Simulation summary

1. trigonal CdZnS2 in #156: evGW@r2SCAN calculated direct gap Eg,dir 2.949 eV
2. trigonal ZrSn2S3Se3 in #156, on the lattice of ZrPt2S3Se3: GW (G0W0 from r2SCAN) calculated direct gap Eg,dir 1.624 eV
3. tetragonal AgBiF4 in #141, +2.4% biaxial strain in the (001) plane, other dimensions held: r2SCAN calculated direct gap Eg,dir 3.556 eV
4. rhombohedral stannic sulfide in #166: r2SCAN+D3(BJ) calculated direct gap Eg,dir 2.007 eV [expt.: SnS2 (P-3m1): smallest direct gap 2.88 eV (optical measurement)]
5. cubic indium orthoniobate in #216: PBEsol calculated direct gap Eg,dir 4.485 eV
6. rhombohedral CsSbSTe in #160: r2SCAN+SOC calculated direct gap Eg,dir 1.477 eV
7. tetragonal Ba4SbTe2I in #139: HSE06 calculated direct gap Eg,dir 1.278 eV
8. BaIn2TeSe3 in C2: rVV10 calculated direct gap Eg,dir 1.712 eV